Within r²SCAN+rVV10, CsTlY2S4 in P-6m2 (at 300 K) is found to have a κph of 2.7 W/(m K), a kL (no isotope scattering) of 2.7 W/(m K), a κ_lat (grain size 100 nm) of 2.0 W/(m K), a phonon thermal diffusivity Dph of 1.8 mm²/s, a constant-volume heat capacity of 1.44 MJ/(m³ K) and a heat-capacity-weighted anharmonic linewidth-to-frequency ratio in percent of 2.3.
Measurements on AgSbS2 (alloy, Fm-3m) find a thermal conductivity of 0.4 W/(m K) (300 K). AgSbS2 in Pnma (at 300 K) was studied in r²SCAN+rVV10, where its κph equals 0.79 W/(m K), its kL (no isotope scattering) equals 0.80 W/(m K), its κ_lat (grain size 100 nm) equals 0.71 W/(m K), its phonon thermal diffusivity Dph equals 0.47 mm²/s, its constant-volume heat capacity equals 1.68 MJ/(m³ K) and its heat-capacity-weighted anharmonic linewidth-to-frequency ratio in percent equals 8.0.
CrP2Se6 in R3, rhombohedral (at T = 300 K) was studied in r²SCAN+rVV10 (remark: metallic, and in good metals electrons carry most of the heat; the lattice part leaves out scattering by electrons, so may be too high), where its lattice contribution to the thermal conductivity parallel to a equals 4.5 W/(m K), its κL,b equals 4.5 W/(m K) and its c-axis lattice thermal conductivity equals 0.92 W/(m K).
Within DFT (r2SCAN), BaB2S4 in Cc (at 300 K) is found to have a lattice contribution to the thermal conductivity parallel to a of 1.4 W/(m K), a κL,b of 0.81 W/(m K) and a c-axis lattice thermal conductivity of 2.6 W/(m K).